| Crystal | Symmetry | Case | lab value | Theory | Remark | Magnetic moment [μB/atom] |
|---|---|---|---|---|---|---|
| CoPd2 | Immm | - | - | PBEsol | - | 0.88 |
| Ho2CN2O2 | P-3m1 | - | - | CAM-B3LYP | - | 1.14 |
| Ti3Cr5 | Im-3m | - | - | r²SCAN | doubtful | 0.69 |
| Co4PdPt3 | Cm | sheared by +2.25% between the [100] and [010] axes | - | SOGGA | - | 1.13 |
| HoSCl | Pmmn | under an applied pressure of 2 GPa | - | LDA (VWN) | - | 1.33 |
| Heusler NbCo2Al | - | under an applied pressure of 4 GPa | NbCo2Al (Fm-3m) at ambient pressure: saturation moment per atom = 0.3375 μB | HSE06 | - | 0.50 |
| Fe2Co4Si3Ge | Pmm2 | - | - | TM | - | 0.46 |
| double perovskite Ba2NiMoO6 | - | - | - | sX-LDA | - | 0.20 |